formula & symmetry & system & theory & remark & result & experiment \\
\hline
Ge1 Se1 & - & ultrathin sheet, under an in-plane biaxial strain of +3% & PET-OMat-S (machine-learned potential) & - & strain-induced change in total energy 10.48 meV per atom; mean in-plane stress (σ$_{xx}$ + σ$_{yy}$)/2 (negative in compression) 1.187 N/m & - \\
B4 Cd1 Si1 & Pmmm & - & r²SCAN & - & enthalpy of formation 0.61 eV atom⁻¹ & - \\
Mg2Cd3ZnTe6 & C222 & -0.5% uniaxial strain along [100] & PBE & - & calculated lowest direct band-gap energy E$_{dir}$ 1.162 eV & - \\
C1 Hf1 N1 Nb1 & R3m & 5 GPa & PBE & - & cell parameter a 3.173 Å; cell length c 15.64 Å; volumetric mass density 10.87 g/cm3; average nearest-neighbor distance ⟨d$_{NN}$⟩ 2.234 Å; mean Nb-site bond distance (CN = 6) 2.242 Å & - \\
Hf2 K1 La1 O6 & P4/mmm & - & PBE & without LO-TO splitting & highest-frequency Γ mode without LO–TO splitting 750 1/cm & - \\
Cl3 Sc1 & - & ultrathin sheet, constrained to the FeCl$_{3}$ lattice & HSE03 & - & IP 8.79 eV & - \\
Li3 Sb1 & Fm$\bar{3}$m & +2.4% biaxial strain parallel to (111) & MACE-MPA-0 (machine-learned potential) & - & average volume per atom 18.5 Å³ per atom & unstrained Li3 Sb1 (Fm-3m): volume 17.75 Å³/atom (diffraction) \\
Ba4 O12 V1 Zr3 & P4/mmm & - & PBE+U & - & maximum local spin moment 1.000 μB & - \\
Al1 O3 Ti1 & R3c & - & r²SCAN & - & net magnetic moment μ 0.20 μ_B/atom & - \\
AuCu3-type ThSn$_{3}$ & Pm$\bar{3}$m & -3% (001) biaxial strain, out-of-plane dimension fixed & r²SCAN & - & average nearest-neighbor distance ⟨d$_{NN}$⟩ 3.253 Å; minimum first-shell distance around Th 3.253 Å; maximum distance from Th to its first-shell neighbors 3.304 Å & - \\
Hg3 P2 & Pn$\bar{3}$m & - & PBEsol & - & average volume per atom 24.3 Å³ per atom & - \\
Al1 Nb1 O4 & I$\bar{4}$m2 & constrained to the ScNbO$_{4}$ lattice & revTPSS & - & calculated band-gap energy 1.76 eV & - \\
O7 Sc2 Zr2 & Fd$\bar{3}$m & - & PBEsol & - & minimum optical phonon frequency ω$_{min}$ at the Γ point (imaginary modes negative) -140.9 1/cm & - \\
PtGe & F-43m & - & WC & - & density of states within about 0.2 eV of the Fermi energy 0.440 states/eV per atom; average electron speed at the Fermi level 9.132 10⁵ m/s & - \\
N3 Nb2 Ta1 & C2/m & 5 GPa & LDA & - & calculated band-gap energy 0.00 eV & - \\
Bi2 Pb2 Te5 & Cm & - & PBEsol & doubtful: the gap is so narrow that the bands may be crossed or inverted & calculated band-gap energy 0.08 eV & - \\
O8 Ti3 Zr1 & C222 & ε_[001] = +3%, uniaxial & r²SCAN & - & electron effective mass m* 0.70 m₀ & - \\
Mg1 N2 Sn1 & P3m1 & - & revPBE & doubtful & C$_{44}$ 45.55 GPa; ν (Hill average) 0.283; polycrystalline longitudinal sound velocity 6.073 km s⁻¹; v$_{t}$ (polycrystal) 3.341 km s⁻¹; θ$_{D}$ from the mean sound velocity 448.7 K & - \\
O8 Si3 Zr1 & Cm & - & PBE & doubtful: the result may have an error that comes from the set-up or the analysis & d$_{avg}$ (Si site to first-shell neighbours) 1.808 Å & - \\
1T-TiSe$_{2}$ & - & -3.6% (0001) biaxial strain, out-of-plane dimension fixed & LDA+SOC & - & density of states within about 0.2 eV of the Fermi energy 0.350 states/eV per atom; average electron speed at the Fermi level 4.953 10⁵ m/s & - \\
YAgTe2 & P-421m & +1% uniaxial strain along [110] & PBEsol & - & calculated lowest direct band-gap energy E$_{dir}$ 0.858 eV & - \\
Bi5 Sb1 Se4 Te5 & Cm & +2.4% biaxial strain parallel to (001) & PBE+D3(BJ) & - & cell parameter a 22.65 Å; lattice parameter b 4.363 Å; cell length c 10.79 Å; volumetric mass density 7.443 g/cm3; average nearest-neighbor distance ⟨d$_{NN}$⟩ 2.977 Å; minimum first-shell distance around Sb 2.994 Å & - \\
Sc2GaAlO6 & R3 & - & SevenNet-0+D3(BJ) (machine-learned potential) & - & C$_{44}$ 82.03 GPa; ν (Hill average) 0.307; polycrystalline longitudinal sound velocity 8.070 km s⁻¹; v$_{t}$ (polycrystal) 4.257 km s⁻¹; θ$_{D}$ from the mean sound velocity 650.8 K & - \\
Ba1 Mn4 Sb12 & Im$\bar{3}$ & - & PBE & - & net magnetic moment μ 0.35 μ_B/atom & - \\
O6 Sn1 Sr2 Ti1 & Fm$\bar{3}$m & 10 GPa & PBE & - & average volume per atom 12.3 Å³ per atom & - \\
As5 Ga3 In2 & C2 & ε_[100] = -3.6%, uniaxial & SevenNet-l3i5 (machine-learned potential) & - & strain-induced change in total energy 6.889 meV per atom; axial stress under uniaxial loading (tensile positive) -2.274 GPa & - \\
Ge2SiN4 & R3m & +3% biaxial strain in the (11-20) plane & PET-OMAD-S (machine-learned potential) & - & strain-induced change in total energy 30.11 meV per atom; mean in-plane normal stress in the tension-positive convention 16.41 GPa & - \\
TiS & P63/mmc & -1.5% uniaxial strain along [11-20] & SevenNet-0 (machine-learned potential) & without LO-TO splitting & highest-frequency Γ mode without LO–TO splitting 396 1/cm & - \\
In2 O3 & Pnma & - & PBE & - & enthalpy of formation -1.30 eV atom⁻¹ & In2 O3 (cubic, Ia-3): formation enthalpy -1.919 eV/atom (298.15 K) \\
Pt3 Sc1 & Pm$\bar{3}$m & constrained to the GdPt$_{3}$ lattice & PBEsol & - & C$_{44}$ 84.65 GPa; ν (Hill average) 0.274; polycrystalline longitudinal sound velocity 3.876 km s⁻¹; v$_{t}$ (polycrystal) 2.164 km s⁻¹; θ$_{D}$ from the mean sound velocity 279.1 K & - \\
Cl1 Cs1 O3 & R3m & constrained to the RbO$_{3}$Cl lattice & LDA & - & C$_{33}$ 56.32 GPa; C$_{44}$ 20.07 GPa; ν (Hill average) 0.316; polycrystalline longitudinal sound velocity 4.124 km s⁻¹; v$_{t}$ (polycrystal) 2.140 km s⁻¹; θ$_{D}$ from the mean sound velocity 284.6 K & - \\
B4 Co1 Fe3 & Pm & -2.4% biaxial strain parallel to (010) & PBE & - & density of states within about 0.2 eV of the Fermi energy 0.732 states/eV per atom; spin polarization near E$_{F}$ -75.27 %; maximum local spin moment 1.174 μB; strain-induced change in total energy 11.68 meV per atom; mean in-plane normal stress in the tension-positive convention -9.419 GPa & - \\